Crystal  Space group  Case  Theory  Remark  Result  measured
PtPdSi2  Pmn21  +2% biaxial strain in the (010) plane, other dimensions held  TPSS  -  density of states within about 0.2 eV of the Fermi level 0.288 states/eV per atom  -
alpha-MnTe  P63/mmc  -3% biaxial strain in the (0001) plane, other dimensions held  PBE  doubtful  density of states within about 0.2 eV of the Fermi level 0.255 states/eV per atom; energy relative to the unstrained cell 15.54 meV/atom  -
β-FeB  Pnma  ε_biax = -2.25% in the (001) plane, all other strains zero  PBE  -  density of states within about 0.2 eV of the Fermi level 0.762 states/eV per atom; spin polarisation near the Fermi level -74.86 %; largest spin moment on one atom 1.194 μB; mean in-plane stress, positive in tension -16.49 GPa  unstrained FeB (Pnma): ordered moment = 1.1 μB (for Fe, 4 K, magnetisation)
Ta2W2Mo  Fmm2  -0.8% strain applied along the [001] axis  PBE  -  density of states within about 0.2 eV of the Fermi level 0.549 states/eV per atom  -
HfMnPb2Si2  C2/m  -  PBEsol  -  density of states within about 0.2 eV of the Fermi level 0.622 states/eV per atom; spin polarisation near the Fermi level -30.27 %; largest spin moment on one atom 3.481 μB  -
SiC  R-3m  -  GFN1-xTB (tight binding)  -  density of states within about 0.2 eV of the Fermi level 0.139 states/eV per atom  -
LaMg  Pm-3m  on the lattice of LaHg  PBEsol  -  density of states within about 0.2 eV of the Fermi level 0.923 states/eV per atom; mean Fermi velocity 4.060 10⁵ m/s  -
ZrMo3C2N2  P-3m1  -  r²SCAN  -  density of states within about 0.2 eV of the Fermi level 0.397 states/eV per atom  -
Pt2NiCuAl5  P3m1  under 4.5 GPa pressure  PBE  -  density of states within about 0.2 eV of the Fermi level 0.504 states/eV per atom  -
Ni3AuSn2  P-3m1  -  PBE  -  density of states within about 0.2 eV of the Fermi level 0.436 states/eV per atom; Drude plasma energy (mean over directions) 5.485 eV; Drude plasma energy (in the basal plane) 5.875 eV; Drude plasma energy (along c) 4.606 eV; resistivity times mean free path, ρλ (mean over directions) 10.73 10⁻¹⁶ Ω m²; resistivity times mean free path, ρλ (in the basal plane) 9.668 10⁻¹⁶ Ω m²  -
Ca2FeMoBi4  P-4m2  under 4.5 GPa pressure  PBEsol  -  density of states within about 0.2 eV of the Fermi level 0.653 states/eV per atom; spin polarisation near the Fermi level -16.77 %; largest spin moment on one atom 2.522 μB  -
RuNiGeSi  Pm  ε_biax = -3% in the (001) plane, all other strains zero  PBE  doubtful  density of states within about 0.2 eV of the Fermi level 0.280 states/eV per atom  -
ScBN2  P-6m2  -  r²SCAN  -  density of states within about 0.2 eV of the Fermi level 0.344 states/eV per atom; mean Fermi velocity 1.848 10⁵ m/s  -
CuZr  Pm-3m  +3% biaxial strain in the (111) plane, other dimensions held  LDA  -  density of states within about 0.2 eV of the Fermi level 1.396 states/eV per atom; mean Fermi velocity 2.906 10⁵ m/s; energy relative to the unstrained cell 25.30 meV/atom  -
CoPd3GeSi3  Pm  at 4 GPa  PBE  -  density of states within about 0.2 eV of the Fermi level 0.291 states/eV per atom  -
NbS2  -  two-dimensional (2D) nanosheet, fixed MoS2 cell  rev-vdW-DF2  -  density of states within about 0.2 eV of the Fermi level 0.816 states/eV per atom  -
Hf2HF  P-4m2  under 6 GPa pressure  LDA  -  density of states within about 0.2 eV of the Fermi level 0.483 states/eV per atom; mean Fermi velocity 3.560 10⁵ m/s  -
CrTiHfN3  I4mm  -  PBEsol  -  density of states within about 0.2 eV of the Fermi level 0.356 states/eV per atom; spin polarisation near the Fermi level -9.47 %; largest spin moment on one atom 2.216 μB  -
ZrMoSi  P-62m  -  r²SCAN  -  density of states within about 0.2 eV of the Fermi level 1.014 states/eV per atom  -
ZnPb  P-6m2  fixed CdPb cell  PBEsol  -  density of states within about 0.2 eV of the Fermi level 0.471 states/eV per atom  -
Hf2PtSe4Te2  P3m1  -  r2SCAN+D3(BJ)  -  density of states within about 0.2 eV of the Fermi level 0.146 states/eV per atom  -
Zr2W2C3  R3m  -  LDA  -  density of states within about 0.2 eV of the Fermi level 0.445 states/eV per atom  -
ZrAu  Pm-3m  fixed TiAu cell  r²SCAN  -  density of states within about 0.2 eV of the Fermi level 1.049 states/eV per atom; mean Fermi velocity 4.656 10⁵ m/s  -
ZrTaPdZn  P4mm  -  rev-vdW-DF2  -  density of states within about 0.2 eV of the Fermi level 0.973 states/eV per atom; mean Fermi velocity 3.471 10⁵ m/s  -